compound, symmetry, system, observed, theory, remark, result
AgAu2, Immm, -1.5% biaxial strain in the (001) plane, -, PET-OMat-S (machine-learned potential), -, E_strained − E_unstrained 3.042 meV/atom; ⟨σ_∥⟩ (tension positive) -1.769 GPa
Sc3InGaN5 (scandium indium gallium nitride), "I4mm, #107", -, -, LDA, -, calculated smallest direct gap 0.370 eV
In2SbBi, "P4mm, #99", under 6 GPa pressure, -, PBE+D3(BJ), -, mean atomic volume 25 Å³ per atom
Sc2AlN3, I-4m2, -, -, r2SCAN, -, electron effective mass m* 0.68 m0
Y5LuTa2O14, C2/m, on the lattice of LaY5Ta2O14, -, PBEsol, -, average distance from each atom to its closest neighbor 2.090 Å; mean bond length between the Lu site and its 8 nearest neighbours 2.477 Å
2H-WSSe, -, -, -, LDA, -, mean atomic volume 18 Å³ per atom
Ir-In compound IrIn, "Pm-3m, #221", "biaxial ε_∥ = +3%, (001) plane", -, WC, -, average DOS within approximately ±0.2 eV of the Fermi level 0.595 states/eV per atom; mean Fermi speed 3.816 10⁵ m/s
MnWO4 (manganese tungsten oxide), "Cmmm, #65", "AFM, alternating (110) planes", "MnWO4 (P2/c): ordered moment 4.6 μB (for Mn, at a low temperature, by neutron powder diffraction, on a polycrystal)", PBEsol, -, average DOS within approximately ±0.4 eV of the Fermi level 0.331 states/eV per atom; max. atomic spin moment m_s 3.626 μB; E − E_FM (FM-initialized reference) -50.74 meV per Mn atom
Y2Zn2MnO7 (yttrium zinc manganese oxide), "P-42_1m, #113", -, -, PBE+U, -, cell parameter a 7.613 Å; lattice constant c 5.401 Å
α-MoSi2, I4/mmm, -, highest zone-centre phonon 440 cm⁻¹ (Raman scattering), SevenNet-0 (machine-learned potential), without LO-TO splitting, highest phonon wavenumber at q = 0 (without LO–TO splitting) 340 cm-1
MgCdS2, R3m, -, -, PBEsol, -, hole conductivity effective mass (directional harmonic mean) 0.445 m0
Zn4Se3Te, Cm, +3% uniaxial strain along [010], -, PBE, -, mean atomic volume 25 Å³ per atom
WSeTe, "P6_3mc, #186", "biaxial ε_∥ = -1.5%, (0001) plane", -, HSE06, -, calculated band-gap energy 1.1 eV
Ti3Si3N8, "P-6, #174", -, -, PET-OMat-S+D3(BJ) (machine-learned potential), -, C44 47.36 GPa; ν_H 0.362; longitudinal sound speed in the polycrystalline material 8.630 km/s; polycrystalline transverse sound velocity 4.012 km/s; elastic Debye temperature θ_D 586.2 K
MgZn5STe5, "P3m1, #156", -, -, PBEsol, -, enthalpy of formation -0.5 eV atom⁻¹
FeSe, -, "sheet, +1.6% biaxial strain in its plane", -, PBE, doubtful, lowest zone-center optical phonon frequency (negative if imaginary) 148.2 cm-1